Simulation summary

## half-Heusler HfPtGe [F-43m]
r²SCAN results
volume: 19.2 Å³ per atom

## Ba2BiO6Ta [#87], uniaxial strain ∥ [001]: +2.4%, transverse dimensions constant
HSE06@PBE results
theoretical smallest valence-to-conduction band gap at the same k-point: 3.865 eV
lab value: Ba2BiO6Ta (R-3): band gap 3.2 eV (film, 40 nm, optical absorption)

## B3 CTi
optB88-vdW results
volume: 13.2 Å³ per atom
lab value: CTi (Fm-3m): volume 10.13 Å³/atom (diffraction)

## F7K2NiV [#74]
PBE+U results
volume: 15.1 Å³ per atom

## gamma-GaSe, +3% equibiaxial strain in (0001)
rVV10 results
energy relative to the unstrained structure: 13.21 meV atom⁻¹
half-trace of the in-plane stress tensor (compression negative): 2.618 GPa

## AlOCl, sheet
PW91 results
VBM depth below vacuum: 7.93 eV

## ordered Zr0.25Ti0.75O2 [#21]
GGA-PBE results
cell parameter a: 5.444 angstrom
lattice parameter b: 10.02 angstrom
c lattice constant: 5.451 angstrom
mass density: 4.053 g cm⁻³
average nearest-neighbour interatomic distance: 1.954 angstrom
minimum first-shell distance around O: 1.924 angstrom

## NbSe6Te2W3 [#6], under uniaxial strain of -0.8% in the [010] direction
PBE+D3(BJ) results
theoretical band gap: 0.00 eV

## normal spinel Mg2O4Sn
r²SCAN results
volume: 11.2 Å³ per atom

## Pt2Se6Sn [#164], under uniaxial strain of +3% in the [0001] direction
PBE+D3(BJ) results
cell parameter a: 3.779 angstrom
c lattice constant: 16.08 angstrom
mass density: 8.206 g cm⁻³
average nearest-neighbour interatomic distance: 2.592 angstrom
minimum first-shell distance around Pt: 2.524 angstrom
maximum distance from Pt to its first-shell neighbors: 2.534 angstrom

## AlCsSeTe [#69], under uniaxial strain of -1.5% in the [010] direction
PBE0@PBE results
theoretical band gap: 3.55 eV

## CaO6PbTi2 [#25]
GGA-PBE results
remark: doubtful
reciprocal of the direction-averaged inverse hole effective mass: 1.413 m₀

## ClNZr, nanosheet, uniaxial strain of -1.5% in the sheet plane, transverse to the shortest primitive vector
PBE0@PBE results
theoretical smallest valence-to-conduction band gap at the same k-point: 4.128 eV

## GaInO3 [Cm]
GGA-PBE results
average distance from the In site to the atoms in its nearest-neighbour shell: 2.132 angstrom

## AlInSTe2, nanosheet
PET-OMat-S (machine-learned potential) results
E_form: -0.39 eV per atom

## AuCu2Sn [F-43m]
r2SCAN+rVV10 results
theoretical band gap: 0.00 eV

## BiSbSe3, nanosheet
PET-MAD-S 1.6 (machine-learned potential) results
E_form: -0.34 eV per atom

## NbW [#65]
GGA-PBEsol results
electronic DOS in a window of about ±0.2 eV centered on the Fermi energy: 0.611 states/eV per atom
Fermi velocity averaged over the Fermi surface: 7.629 10⁵ m/s

## ordered Ga0.8Al0.2As [#44], under uniaxial strain of -1.5% in the [100] direction
PBE+D3 results
reciprocal of the direction-averaged inverse hole effective mass: 0.097 m₀

## Ba3C2Sn2Zr3 [#115]
TPSS results
electronic DOS in a window of about ±0.2 eV centered on the Fermi energy: 0.608 states/eV per atom

## F6Ge2NbSc [#38], fixed ScNbSn2F6 cell
r2SCAN+rVV10 results
remark: doubtful
electronic DOS in a window of about ±0.2 eV centered on the Fermi energy: 0.267 states/eV per atom

## Lu2NbO8Ta [#3]
MACE-MPA-0+D3(BJ) (machine-learned potential) results
remark: without LO-TO splitting
highest Γ-point phonon frequency: 785 1/cm

## half-Heusler BiPdY [#216], under uniaxial strain of +3% in the [110] direction
GGA-PBE results
minimum optical phonon frequency ω_min at the Γ point (imaginary modes negative): 113.1 1/cm

## AlBa3O6V [#15]
PBE+U results
E_form: -2.99 eV per atom

## FeHfSe [#216], under uniaxial strain of +1.2% in the [111] direction
rSCAN results
theoretical band gap: 0.00 eV

## Hf3N7Zr4 [#12], +2% equibiaxial strain in (100)
GGA-PBE results
volume: 12.2 Å³ per atom

## ordered MgS0.8Se0.2 [#160]
GGA-PBE results
reciprocal of the direction-averaged inverse hole effective mass: 0.674 m₀

## LuNbO8Si2 [#119]
GGA-PBE results
static dielectric constant ε_0: 15.0

## CoSe [P63/mmc], at 1.5 GPa
GGA-PBE results
volume: 14.5 Å³ per atom
lab value: CoSe (P63/mmc) at ambient pressure: volume 15.12 Å³/atom (diffraction)

## In3GaAs4 [P-43m]
AM05 results
volume: 27.3 Å³ per atom

## ordered In0.25Al0.75As [#6]
r²SCAN results
volume: 24.1 Å³ per atom

## SnTe, nanosheet
SevenNet-l3i5 (machine-learned potential) results
remark: without LO-TO splitting
highest Γ-point phonon frequency: 126 1/cm